First-principles data

Crystal; Space group; Case; Method; Remark; Result; experimental value
MgCd3ZnTe5; R3m, #160; -; PET-OMat-S (machine-learned potential); without LO-TO splitting; top zone-centre optical mode 258 cm^-1; -
K2ZnSiS4; I-4; -; PBEsol; -; bulk modulus K 34 GPa; -
Sn2SeTe; Pmm2, #25; -; PBEsol; -; ΔHf -0.3 eV atom⁻¹; -
ScZn5; F-43m, #216; on the lattice of ScCu5; HSE06; without LO-TO splitting; top zone-centre optical mode 372 cm^-1; -
CsTiO6I; P312; -2% biaxial strain in the (0001) plane; PBEsol; -; volume per atom 17 Å³/atom; -
γ-Ge3N4; Fd-3m; -2% uniaxial strain along [001]; evGW0@PBEsol; -; calculated band gap 3.1 eV; -
CaLaTeSe; R3m; -; PBEsol; without LO-TO splitting; top zone-centre optical mode 188 cm^-1; -
KSc2BiO6; R3, #146; at 8 GPa; HSEsol; -; calculated band gap 2.8 eV; -
CsCd2GaSe4; I-42m; -; PBEsol; -; Debye temperature derived from elastic moduli 117.5 K; -
Cs2ZnSi; Cmcm, #63; -; MS-B86bl; -; mh* (harmonic average over directions) 0.845 mₑ; -
Cs2ZrBrCl5; Cm, #8; -; r2SCAN; -; "mean shortest distance from Cl to any other atom 2.476 Å; mean shortest distance from Br to any other atom 2.653 Å"; -
CdHgBe2Te4; P3m1, #156; -; evGW0@PBEsol; -; calculated band gap 1.3 eV; -
thortveitite-type In2Si2O7; -; +2% uniaxial strain along [001]; r2SCAN+D3(BJ); -; volume per atom 12 Å³/atom; unstrained In2Si2O7 (C2/m): volume 11.89 Å³/atom (300 K, diffraction)
MgHg4Se2Te3; R3m; -; MS2; doubtful: it includes the strain energy of another functional's geometry; ΔHf -0.3 eV atom⁻¹; -
SnSiO4; I-4, #82; -; LDA; -; volume per atom 16 Å³/atom; -
In3N2P; I-4m2, #119; -; PBEsol; -; D(E) averaged from about 0.2 eV below to about 0.2 eV above EF 0.141 states/eV per atom; -